{"formula": "zirconium tin carbide MAX phase", "xc": "AM05", "volume [Å3/atom]": 17.6}
{"formula": "SrMgAg5", "sg": "I-4m2, no. 119", "case": "-0.5% biaxial strain in the (001) plane", "xc": "r²SCAN", "unit-cell edge length a [Å]": 7.228, "lattice parameter c [Å]": 5.506, "D_calc [g/cm^3]": 7.519, "mean nearest-neighbour distance [Å]": 2.836, "minimum first-shell distance around Mg [Å]": 2.753, "longest center-to-vertex distance in the Mg coordination polyhedron [Å]": 2.959}
{"formula": "Sb4Te3", "sg": "R-3m, no. 166", "measured": "volume 31.50 Å³/atom (293 K, diffraction)", "xc": "SevenNet-l3i5+D3(BJ) (machine-learned potential)", "volume [Å3/atom]": 31.0}
{"formula": "Po3AsP", "sg": "P2/c, no. 13", "xc": "HSE12s", "calculated bandgap energy [eV]": 0.00}
{"formula": "NaSrRhF6", "sg": "P312, no. 149", "case": "+0.8% biaxial strain in the (0001) plane", "xc": "HSE", "calculated minimum direct energy gap [eV]": 4.679, "energy relative to the unstrained structure [meV atom⁻¹]": 0.281, "average in-plane normal stress (+ tensile, − compressive) [GPa]": 0.537}
{"formula": "Ba6Ni5O15", "sg": "R32, no. 155", "case": "+1% biaxial strain in the (10-10) plane", "xc": "PET-OMat-S (machine-learned potential)", "volume [Å3/atom]": 14.6}
{"formula": "Ni4Pt3", "sg": "Imm2, no. 44", "xc": "GGA-PBEsol", "average DOS within approximately ±0.2 eV of the Fermi level [states/eV per atom]": 1.571, "spin polarisation in the vicinity of the Fermi level [%]": -55.56, "maximum spin magnetic moment on a single atom [μB]": 0.716}
{"formula": "Ga5P2As3", "sg": "I-4m2", "measured": "GaAs0.6P0.4 (alloy, F-43m): band gap 1.91 eV (300 K)", "xc": "EV93", "calculated minimum direct energy gap [eV]": 1.491}
{"formula": "silicon(IV) selenide", "sg": "P-3m1, no. 164", "xc": "HSE06+BSE", "binding energy of the first direct exciton [eV]": 0.242}
{"formula": "RbBaRhF6", "sg": "F-43m", "xc": "GGA-PBEsol", "bulk elastic modulus [GPa]": 41}
{"formula": "Cu2MnGa", "sg": "Fm-3m, no. 225", "xc": "r2SCAN+SOC", "average DOS within approximately ±0.2 eV of the Fermi level [states/eV per atom]": 0.294, "maximum spin magnetic moment on a single atom [μB]": 3.842, "maximum absolute local orbital moment [μB]": 0.004}
{"formula": "Co2AlSi2", "sg": "P-3m1, no. 164", "case": "-3% biaxial strain in the (0001) plane, other dimensions held", "xc": "revTPSS", "calculated bandgap energy [eV]": 0.00}
{"formula": "Y2Ru3Cu", "sg": "R-3m, no. 166", "xc": "PBEsol+DMFT", "largest screened d-shell local moment in the paramagnetic phase [μB]": 0.244, "largest instantaneous d-shell moment m_inst [μB]": 1.551, "quasiparticle mass renormalization": 1.282}
{"formula": "ScInO3", "sg": "P63/mmc", "xc": "LDA (VWN)", "remark": "doubtful", "hole effective mass mh* harmonically averaged over directions [m₀]": 0.681}
{"formula": "C7H8O2Te", "sg": "P-1, no. 2", "case": "at 2 GPa", "xc": "DFT-LDA", "hole effective mass mh* harmonically averaged over directions [m₀]": 1.584}
{"formula": "Hf5Se9Te", "sg": "P3m1", "xc": "TM", "average DOS within approximately ±0.4 eV of the Fermi level [states/eV per atom]": 0.167}